tetragonal SnZr2 in I4/mcm, #140 by HSE06 hybrid DFT -> atomic volume 22.7 A^3/atom
chalcopyrite CuInS2 in I-42d by PET-OMAD-S+D3(BJ) (machine-learned potential) -> softest optical mode frequency at q = 0 (negative if unstable) 58.89 cm-1
tetragonal AlCu2Pt in I-4m2, #119 by HSE06 hybrid DFT -> density of states N(E) averaged over approximately E_F ± 0.2 eV 0.281 states/eV per atom, Fermi velocity averaged over the Fermi surface 10.21 10⁵ m/s
CsRb2Bi in Fm-3m by HSE12s -> calculated VBM–CBM gap 0.74 eV
palmierite-type strontium orthovanadate, -3% biaxial strain parallel to (10-10) by HSE06 hybrid DFT -> calculated VBM–CBM gap 5.25 eV; vs experimental value: unstrained Sr3V2O8 (R-3m): optical gap = 3.75 eV (powder, diffuse reflectance edge)
orthorhombic Zn3BeSeTe3 in Pmm2, #25 by r2SCAN meta-GGA -> formation enthalpy -0.59 eV per atom
Mo2Pt3Ni in P-6m2 by DFT (PBEsol) (remark: without LO-TO splitting) -> highest Γ-point phonon frequency 246 cm-1
triclinic Al4Se3S3 in P1, #1 by SOGGA -> atomic volume 22.6 A^3/atom
cubic GaRhTiMg in F-43m, #216 by PET-OMAD-S (machine-learned potential) -> G_VRH 40.32 GPa, isotropic Young's modulus in the Voigt–Reuss–Hill (VRH) scheme 109.8 GPa, second-order elastic constant C11 150.8 GPa, second-order elastic constant C12 123.5 GPa, second-order elastic constant C44 80.10 GPa, ν_H 0.362
trigonal Y2LaNC2 in P-3m1, #164, +2% biaxial strain parallel to (0001) by DFT (PBEsol) -> density of states N(E) averaged over approximately E_F ± 0.2 eV 1.123 states/eV per atom, strain energy 9.463 meV per atom, half-trace of the in-plane stress tensor (compression negative) 4.372 GPa
tetragonal SrLiAs in P4/nmm, #129 by PET-MAD-S 1.6 (machine-learned potential) -> G_VRH 27.66 GPa, isotropic Young's modulus in the Voigt–Reuss–Hill (VRH) scheme 67.75 GPa, second-order elastic constant C11 88.59 GPa, second-order elastic constant C12 17.21 GPa, second-order elastic constant C13 28.06 GPa, second-order elastic constant C33 51.94 GPa
rhombohedral Ge3In2S6 in R3m, #160 by r2SCAN meta-GGA (remark: doubtful: it includes the strain energy of another functional's geometry) -> formation enthalpy -0.43 eV per atom